Experiment gives undoped ZrSiO4 (body-centred tetragonal, I41/amd) a band gap of 6.5 eV (approximate). With HSE06, we obtain for a Ru(Zr) center in reidite (zirconium(IV) silicate) (space group I41/a, No. 88) (site fraction 1/4) (remark: doubtful) a computed maximum bandgap in the neighbourhood of the Fermi energy of 2.178 eV.

Calculations on a S(Te) center (site 4 of 5) in monoclinic Hg3Cd3SeTe5 (space group Cm, No. 8) (dopant: S, 20%) with HSE06 yield a computed maximum bandgap in the neighbourhood of the Fermi energy of 0.489 eV and a computed HOMO-LUMO energy gap ΔE_HL of 0.489 eV.

Calculations on the (110) surface plane of tetragonal Pt2Pd intermetallic (space group I4/mmm, No. 139) (film thickness 9.8 Å) with HSE06 (remark: doubtful: it includes the strain energy of another functional's geometry) yield an E_surf of 1.85 J/m².

Calculations on a neutral C(i) center in monoclinic YCu4Ga8 intermetallic (space group C2/m, No. 12) (26-atom supercell, referenced to the pure elements) with PBEsol yield a formation energy of 2.31 eV.

Calculations on the (11-20) surface plane of rhombohedral barium rhenium fluoride BaReF6 (space group R-3m, No. 166) (film thickness 3.7 Å) with PBEsol yield a maximum site-projected spin moment of 1.694 Bohr magnetons.

With HSE06, we obtain for orthorhombic Ta3Ag2 intermetallic (space group Fmmm, No. 69) a mean atomic volume of 17.6 Å³ per atom.

Measurements on undoped As2SSe2 (amorphous) find an optical gap of 1.62 eV (298 K, glass; edge at 15% transmission, 0.178 cm thick (absorption about 8 cm-1), optical transmission). Calculations on Pb substituting for As (next to 3 Se) in As2SSe2 (space group P-1) (1 in 12) with HSE06+D3(BJ) yield a computed maximum bandgap in the neighbourhood of the Fermi energy of 0.473 eV and a computed HOMO-LUMO energy gap ΔE_HL of 0.000 eV.

Calculations on a Se(I) center in tetragonal Ac3O4I (space group P4/mmm, No. 123) (site fraction 1/4) with HSE06 yield a substitution energy of 2.41 eV.

With HSE06, we obtain for the (010) surface of Mn2TiSe4 (space group Cm) (5.2 Å film) (remark: doubtful: the cells may be in different spin or electronic states, so their differences needn't come from the stated change) a maximum site-projected spin moment of 4.470 Bohr magnetons.

Calculations on monoclinic Ga2In2STe5 (space group Cm, No. 8) with r2SCAN yield a lattice parameter along the a axis of 14.12 Å, a unit cell dimension b of 4.205 Å and a lattice parameter c of 12.26 Å.

Calculations on a Sn(Y) center in delafossite CuYO2 (space group R-3m, No. 166) (site fraction 1/7) with OFR2 yield a total spin magnetic moment of the cell of 1 Bohr magnetons and a maximum site-projected spin moment of 0.309 Bohr magnetons.

Calculations on Cd substituting for Zn (next to 2 Au, 6 Mg and 2 Zn) in Mg3Au2Zn4 (space group C2/m) (1 in 16) with r2SCAN+SOC yield a density of states within about 0.4 eV of the Fermi energy of 0.247 states/eV per atom.

In experiments on MgTe (P63mc), the formation enthalpy is -208 kJ/mol (powder, tabulated experimental enthalpy). Calculations on MgTe (space group P42/mnm) with HSE06 yield an E_f of -1.01 eV atom⁻¹.

Calculations on the (100) surface plane of tetragonal Ag3SiTe4 (space group I-42m, No. 121) (film thickness 15.4 Å) with TM yield an E_vac − E_F of 4.45 eV.

Calculations on a neutral V(Se) center in tetragonal barium silver indium selenide BaAg2InSe4 (space group I-42m, No. 121) (32-atom supercell, referenced to the pure elements) with r2SCAN+SOC (remark: doubtful: it includes the strain energy of another functional's geometry) yield a formation energy of 1.11 eV.

With LDA, we obtain for monoclinic Bi2Sb2STe5 (space group P2/m, No. 10) (remark: doubtful: the gap is so narrow that the bands may be crossed or inverted) a computed direct band gap of 0.107 eV.

Calculations on a neutral Se(i) center in rhombohedral Y8PSe4S3 (space group R-3m, No. 166) (32-atom supercell, referenced to the pure elements) with r2SCAN+SOC (remark: doubtful: it includes the strain energy of another functional's geometry) yield a formation energy of 2.59 eV.

Calculations on the (100) surface plane of tetragonal Sc2Ca2Sb2P (space group I4/mmm, No. 139) (film thickness 7.2 Å) with r2SCAN yield an E_vac − E_F of 3.30 eV.

Calculations on a neutral Y-on-In antisite (12-fold site) in YFeIn5 (space group P4/mmm) (28-atom cell) with PBEsol yield a density of states within about 0.4 eV of the Fermi energy of 0.543 states/eV per atom, a total spin magnetic moment of the cell of 0.000 Bohr magnetons and a maximum site-projected spin moment of 1.953 Bohr magnetons.

With r2SCAN, we obtain for a neutral Ca vacancy in CaCu2Zn3 (space group P6/mmm) (36-atom cell, from the pure elements) a formation energy of 2.83 eV.

With r2SCAN+rVV10, we obtain for a Ti(Cr) center in tetragonal Zr2CrZn intermetallic (space group P4/mmm, No. 123) (site fraction 1/8) a density of states within about 0.4 eV of the Fermi energy of 0.807 states/eV per atom, a spin polarisation near the Fermi level of -24.40 %, a total spin magnetic moment of the cell of 14.76 Bohr magnetons and a maximum site-projected spin moment of 2.720 Bohr magnetons.

With HSE06, we obtain for monoclinic La5In3 intermetallic (space group C2/c, No. 15) a density of states within about 0.4 eV of the Fermi energy of 0.787 states/eV per atom.

Calculations on a neutral Sc(Al) center in hexagonal ScPt3Al2 intermetallic (space group P63/mmc, No. 194) (48 atoms per supercell) with rMS-RPBEl yield a density of states within about 0.4 eV of the Fermi energy of 0.282 states/eV per atom.

With r2SCAN+SOC, we obtain for the (100) surface plane of orthorhombic LaSeCl (space group Pnma, No. 62) (film thickness 7.5 Å) an ionization energy of 5.86 eV.

Calculations on the (110) surface of Pt3Ag5 (space group P4/mmm) (5.9 Å film) with PBEsol yield a density of states within about 0.2 eV of the Fermi energy of 0.827 states/eV per atom.

With r2SCAN, we obtain for the (001) surface plane of orthorhombic Pb4S3Se (space group Pmmn, No. 59) (film thickness 16.8 Å) an E_surf of 0.34 J/m².

With r2SCAN+rVV10, we obtain for the (100) surface of Pb3SSe2 (space group P21/m) (14.8 Å film) (remark: doubtful: it includes the strain energy of another functional's geometry) an E_surf of 0.57 J/m².

Calculations on monoclinic tantalum niobium cobalt silicide TaNb3Co2Si4 (space group C2, No. 5) with PET-OMat-S (machine-learned potential) yield a shear modulus (VRH average) of 129.4 GPa, a polycrystalline Young's modulus (Hill) of 320.7 GPa, a highest phonon frequency at q = 0 for the cell used in the calculation of 473.4 cm⁻¹, an E_mix (ref. Nb2CoSi2 and Ta2CoSi2, both Immm) of -1.375 meV per atom, a Hill-averaged Poisson ratio of 0.239 and a polycrystalline P-wave velocity of 6.856 km/s.

With PBEsol+DMFT, we obtain for trigonal zirconium iron nickel germanide Zr3Fe3NiGe2 (space group P31m, No. 157) a largest paramagnetic-state d-shell local moment at long times of 1.402 Bohr magnetons and a maximum equal-time d-shell moment of 2.211 Bohr magnetons.

With r2SCAN+SOC, we obtain for a neutral V(N) center (site 4 of 4) in tetragonal Zr8CN7 (space group P4/mmm, No. 123) (32 atoms per supercell) a density of states within about 0.4 eV of the Fermi energy of 0.314 states/eV per atom.

Calculations on a neutral Pt(Rh) center in tetragonal Rh4Pt intermetallic (space group I4/m, No. 87) (30 atoms per supercell) with PBEsol yield a density of states within about 0.4 eV of the Fermi energy of 1.460 states/eV per atom.

Calculations on a S(N) center (site 2 of 3) in trigonal hafnium zirconium titanium nitride Hf3Zr2TiN6 (space group P-3m1, No. 164) (site fraction 1/24) with HSE06 yield a density of states within about 0.4 eV of the Fermi energy of 0.260 states/eV per atom.